{"compound": "MoW2Mn6Si3", "space_group": "C2/m", "method": "LDA", "theoretical energy band gap [eV]": 0.00}
{"compound": "SrPt2GaAl", "space_group": "I-4m2", "system": "(100) surface, 4.2 Å film", "method": "HSE06", "remark": "doubtful", "average DOS within approximately ±0.2 eV of the Fermi level [states/eV per atom]": 0.500}
{"compound": "HfNb2CN2", "space_group": "I4mm", "system": "P_C defect, 1 in 5", "method": "PBEsol", "average DOS within approximately ±0.4 eV of the Fermi level [states/eV per atom]": 0.328}
{"compound": "Mg5Zn4", "space_group": "I4/mmm", "system": "(100) surface, 8.7 Å film", "method": "BEEF-vdW", "remark": "doubtful", "average DOS within approximately ±0.2 eV of the Fermi level [states/eV per atom]": 0.480}
{"compound": "BaZrIr", "space_group": "P4/nmm", "system": "Ir_Zr⁰ defect, 24-atom cell, from the pure elements", "method": "PET-OMAD-S (machine-learned potential)", "formation energy E_f [eV]": 1.42}
{"compound": "Hg2Zn2STe3", "space_group": "Cm", "system": "(010) surface, 10.8 Å film", "method": "r2SCAN", "theoretical smallest direct gap [eV]": 1.225}
{"compound": "ZrFe", "space_group": "Pm-3m", "system": "neutral Fe-on-Zr antisite, 32-atom cell, Zr-rich", "method": "r2SCAN", "remark": "doubtful: the cells may be in different spin or electronic states, so their differences needn't come from the stated change", "formation energy E_f [eV]": -0.15}
{"compound": "Sr2NbO4", "space_group": "I4/mmm", "system": "In_Nb defect, 1 in 5", "method": "r2SCAN", "substitution energy [eV]": 1.88}
{"compound": "MnFe2Ni2", "space_group": "P4/mmm", "system": "Cr substituting for Fe (next to 4 Fe, 4 Mn and 4 Ni), 25% Cr", "method": "LDA", "average DOS within approximately ±0.4 eV of the Fermi level [states/eV per atom]": 1.380, "near-EF spin polarization [%]": 0.77, "net spin magnetisation per cell [μB]": 12.61, "maximum site-projected spin moment [μB]": 2.550}
{"compound": "Ta2WMoS8", "space_group": "P3m1", "system": "Y_Ta defect (site 1 of 2), 1 in 6", "method": "r2SCAN", "remark": "doubtful: it includes the strain energy of another functional's geometry", "substitution energy [eV]": 0.42}
{"compound": "Ga3NP2", "space_group": "I-4m2", "system": "(100) surface, 7.3 Å film", "method": "PET-OMat-S (machine-learned potential)", "surface energy σ [J/m2]": 0.71}
{"compound": "MgZn3Se3Te", "space_group": "P3m1", "system": "Sb_Te defect, 1 in 4", "method": "GAM", "remark": "doubtful: the moment doesn't fit the electron count, so bands are partly filled on this k-mesh", "net spin magnetisation per cell [μB]": 0.558, "maximum site-projected spin moment [μB]": 0.116}
{"compound": "V2CrMn", "space_group": "Fm-3m", "system": "(110) surface, 4.0 Å film", "method": "HSE06", "remark": "doubtful: it includes the strain energy of another functional's geometry", "surface energy σ [J/m2]": 3.50}
{"compound": "Hf3ZrSe6Te2", "space_group": "Cm", "system": "isolated sheet, 1 layer", "method": "r²SCAN+D3(BJ)", "formation enthalpy [eV/atom]": -1.33}
{"compound": "HgPtCl6", "space_group": "C2/m", "system": "isolated sheet, 1 layer", "method": "rVV10", "formation enthalpy [eV/atom]": -0.56}
{"compound": "Yb2GdIn3", "space_group": "P-3m1", "method": "r2SCAN", "remark": "4f moments left out", "average DOS within approximately ±0.4 eV of the Fermi level [states/eV per atom]": 0.466, "near-EF spin polarization [%]": 1.83, "maximum site-projected spin moment [μB]": 6.888}
{"compound": "GaBP2", "space_group": "Cmmm", "method": "r2SCAN", "effective mass of electrons [m_e]": 0.22}
{"compound": "V3SiC", "space_group": "Cmcm", "system": "N_C defect, 1 in 6", "method": "HSE06", "substitution energy [eV]": -1.09}
{"compound": "PtCu2Al", "space_group": "I-4m2", "system": "(100) surface, 7.5 Å film", "method": "HSE06", "electron work function [eV]": 4.56}
{"compound": "Mg2Cd2Se3Te", "space_group": "Cm", "method": "r2SCAN", "theoretical widest band gap in the vicinity of the Fermi level [eV]": 1.592, "theoretical highest occupied to lowest unoccupied eigenvalue gap [eV]": 1.592}
{"compound": "Sn2SiTe2SeS", "space_group": "Cm", "method": "PET-OMat-S (machine-learned potential)", "remark": "doubtful: the cell and its end members may not have kept one structure", "excess enthalpy over a mechanical mixture of Cm Sn2SiSe3S and Cm Sn2SiTe3S [meV atom⁻¹]": 16.02}
{"compound": "Ti4NO", "space_group": "I4_1md", "method": "PBEsol", "remark": "without LO-TO splitting", "ω_max(Γ) [cm^-1]": 625}
{"compound": "chalcopyrite CuGaS2", "system": "Pt_Ga defect, 1 in 8", "method": "HSE06", "remark": "doubtful: the run may have ended in a false, metastable or unconverged electronic or spin state", "theoretical widest band gap in the vicinity of the Fermi level [eV]": 1.093, "theoretical highest occupied to lowest unoccupied eigenvalue gap [eV]": 0.000, "net spin magnetisation per cell [μB]": 1, "maximum site-projected spin moment [μB]": 0.402, "experiment": "undoped CuGaS2 (chalcopyrite, I-42d): band gap 2.4 eV"}
{"compound": "Ga3Al2N2As3", "space_group": "R3m", "method": "HSE03", "theoretical energy band gap [eV]": 0.00}